{"compound": "Zr6AuAg", "space_group": "No. 200", "system": "point defect Zn_Ag, 1 of 4 replaced", "method": "r2SCAN", "electronic DOS in a window of about ±0.4 eV centered on the Fermi energy [states/eV per atom]": 1.002}
{"compound": "Ca3Pt4Si2", "space_group": "C2/m", "method": "optB88-vdW", "electronic DOS in a window of about ±0.2 eV centered on the Fermi energy [states/eV per atom]": 0.526}
{"compound": "YMnSi", "space_group": "No. 62", "system": "neutral point defect V_Y, 24-atom cell, chemical potentials of the pure elements", "method": "r2SCAN", "ΔE_f [eV]": 3.34}
{"compound": "CsInBr3", "space_group": "No. 2", "method": "HSE06", "computed lowest direct bandgap [eV]": 3.717}
{"compound": "Ni7RhAl8", "space_group": "No. 139", "system": "closely spaced impurity pair", "method": "r2SCAN", "d_min(Rh–Rh) [Å]": 2.896}
{"compound": "MgZn2O3", "space_group": "No. 38", "system": "neutral point defect Mg_Zn (site 4 of 4), cell size N_atoms = 24", "method": "PBE0", "computed largest spacing between adjacent energy levels near the Fermi level [eV]": 3.902, "computed HOMO-LUMO energy gap ΔE_HL [eV]": 3.902, "measured": "MgZn2O3 (alloy, P63mc): band gap 3.99 eV (film, optical transmission)"}
{"compound": "AgSn4Sb5", "space_group": "I4/mmm", "system": "(001) surface, 15.0 Å film", "method": "PBEsol", "electronic DOS in a window of about ±0.2 eV centered on the Fermi energy [states/eV per atom]": 0.457}
{"compound": "Rb2CuF5", "space_group": "No. 123", "system": "neutral point defect Cu_i, 32-atom cell, chemical potentials of the pure elements", "method": "optPBE-vdW", "remark": "doubtful: it includes the strain energy of another functional's geometry", "ΔE_f [eV]": -2.77}
{"compound": "Mg2ScAs2", "space_group": "P-3m1", "method": "r2SCAN", "electronic DOS in a window of about ±0.4 eV centered on the Fermi energy [states/eV per atom]": 0.442}
{"compound": "Co6ZrSi4", "space_group": "No. 187", "system": "neutral point defect V_Co (12-fold site), cell size N_atoms = 33", "method": "PBEsol", "electronic DOS in a window of about ±0.4 eV centered on the Fermi energy [states/eV per atom]": 0.669}
{"compound": "Ca2RhPt3Si4", "space_group": "No. 21", "system": "point defect Sc_Ca, 1 of 6 replaced", "method": "r2SCAN", "cell length a [Å]": 5.775, "b-axis lattice constant [Å]": 5.772, "cell parameter along the c axis [Å]": 10.12, "average distance from the dopant site to its 16 nearest neighbors [Å]": 3.168, "relative change in volume per atom [%]": -1.061}
{"compound": "Ti2CuAl3", "space_group": "No. 156", "method": "PBEsol", "electronic DOS in a window of about ±0.4 eV centered on the Fermi energy [states/eV per atom]": 0.715}
{"compound": "Ta4Nb4CN3", "space_group": "P3m1", "system": "neutral N vacancy (site 1 of 3), 48-atom cell", "method": "r2SCAN", "mean outward displacement of first-shell atoms from the defect site [Å]": -0.006, "largest displacement of a host atom [Å]": 0.028}
{"compound": "Y5SbBi4", "space_group": "No. 71", "method": "HSE06", "computed band-gap energy [eV]": 0.00}
{"compound": "HfPtSi", "space_group": "No. 11", "method": "PET-OMat-S (machine-learned potential)", "cell volume per atom [Å³/atom]": 16.3, "measured": "HfPtSi (Pnma): volume 15.91 Å³/atom (diffraction)"}
{"compound": "CaPtSn(10-10) surface", "space_group": "No. 189", "system": "19.1 Å thick film", "method": "HSE06", "electronic DOS in a window of about ±0.2 eV centered on the Fermi energy [states/eV per atom]": 0.343}
{"compound": "LiCu8", "space_group": "No. 12", "method": "GFN1-xTB (tight binding)", "cell volume per atom [Å³/atom]": 13.9}
{"compound": "BaGaAlS4", "space_group": "No. 125", "method": "DD-RSH-CAM", "computed largest spacing between adjacent energy levels near the Fermi level [eV]": 4.718, "computed HOMO-LUMO energy gap ΔE_HL [eV]": 4.718}
{"compound": "HfSb2", "space_group": "Pnnm", "system": "(010) surface, 11.2 Å film", "method": "rev-vdW-DF2", "workfunction [eV]": 4.91}
{"compound": "WCr3Al2C2", "space_group": "P3m1", "system": "(11-20) surface, 7.2 Å film", "method": "HSE06", "remark": "doubtful: it includes the strain energy of another functional's geometry", "surface energy per unit area [J m⁻²]": 1.50}
{"compound": "MoNi2Si2", "space_group": "No. 127", "system": "point defect Sb_Si, 1 of 12 replaced", "method": "HSE06", "ΔE_sub [eV]": 2.50}
{"compound": "TiNbCAs", "space_group": "No. 164", "system": "neutral point defect C_Ti, cell size N_atoms = 32", "method": "r2SCAN", "mean outward displacement of first-shell atoms from the defect site [Å]": -0.350, "largest displacement of a host atom [Å]": 0.351}
{"compound": "SrInN(100) surface", "space_group": "No. 129", "system": "5.8 Å thick film", "method": "HSE06", "computed band-gap energy [eV]": 0.41}
{"compound": "Ca4Zn3Cu3Al2", "space_group": "No. 6", "method": "r2SCAN", "cell volume per atom [Å³/atom]": 18.9}